DFT results

1T-chromium ditelluride by HSE06+D3 (remark: D3 may have made this false) → mean atomic volume 23.9 Å^3/atom
α-Ce₃Al by PBE → mean atomic volume 25.9 Å^3/atom; vs measured: volume = 29.27 Å³/atom (diffraction)
1T-germanium(II) iodide by HSE06+D3 → mean atomic volume 33.8 Å^3/atom; vs measured: GeI2 (P-6m2): volume = 32.94 Å³/atom (diffraction)
dimercury difluoride (No. 139) by OFR2 → mean atomic volume 18.2 Å^3/atom; vs measured: volume = 18.25 Å³/atom (diffraction)
KYbSiS4 (P21) by HSE06+D3 → mean atomic volume 22.8 Å^3/atom; vs measured: volume = 24.10 Å³/atom (298 K, diffraction)
CdI2-type cobalt dibromide by B3LYP (remark: it relaxed far from the starting structure) → mean atomic volume 38.8 Å^3/atom
HgIn₂Te₄ (No. 121) by HSEsol → mean atomic volume 34.2 Å^3/atom; vs measured: HgIn2Te4 (I-4): volume = 33.81 Å³/atom (diffraction)
BaAg2SnS4 (I222) by r2SCAN+D3 → mean atomic volume 24.7 Å^3/atom; vs measured: volume = 24.78 Å³/atom (diffraction)
barium sulphate (No. 62) by PBE → mean atomic volume 15.1 Å^3/atom; vs measured: volume = 14.46 Å³/atom (diffraction)
hcp technetium by r2SCAN+D3 → mean atomic volume 14.1 Å^3/atom; vs measured: volume = 14.30 Å³/atom (diffraction)
dilithium tetraborate (No. 110) by AM05 → mean atomic volume 9.4 Å^3/atom; vs measured: volume = 8.89 Å³/atom (diffraction)
TeI4 (I41/amd) by B3LYP (remark: it relaxed far from the starting structure) → mean atomic volume 161.8 Å^3/atom
wurtzite cuprous hydride by PBEsol → mean atomic volume 7.7 Å^3/atom; vs measured: volume = 8.36 Å³/atom (diffraction)
Ba₄Ga₄SnSe₁₂ (No. 114) by LAK → mean atomic volume 30.8 Å^3/atom; vs measured: volume = 28.69 Å³/atom (153 K, diffraction)
rock-salt CaS (Fm-3m) by PET-MAD (a learned potential that was trained on r2SCAN), at its own relaxed structure and not DFT's → mean atomic volume 23.2 Å^3/atom; vs measured: volume = 23.03 Å³/atom (diffraction)
erbium trichloride (No. 12) by r2SCAN+D4 → mean atomic volume 29.9 Å^3/atom
MgCu2 (Fd-3m) by rev-vdW-DF2 → mean atomic volume 14.4 Å^3/atom; vs measured: volume = 14.42 Å³/atom (diffraction)
claudetite (diarsenic trioxide) by PBE → mean atomic volume 19.1 Å^3/atom; vs measured: volume = 15.30 Å³/atom (diffraction)
cubic trivanadium silicide by r2SCAN+D4 → mean atomic volume 12.7 Å^3/atom; vs measured: volume = 13.30 Å³/atom (diffraction)
β-sodium disulphide (No. 194) by HSE06 → mean atomic volume 22.4 Å^3/atom; vs measured: Na2S2 (R-3m): volume = 26.23 Å³/atom (diffraction)
CsCuZrS₃ (No. 63) by PBEsol → mean atomic volume 23.1 Å^3/atom
θ-Fe₄Al₁₃ (No. 12) by r2SCAN+D3 → mean atomic volume 13.9 Å^3/atom
D023 zirconium trialuminide (No. 139) by revTPSS → mean atomic volume 17.1 Å^3/atom; vs measured: volume = 17.34 Å³/atom (diffraction)
YNiAl₂ (No. 63) by r²SCAN → mean atomic volume 17.7 Å^3/atom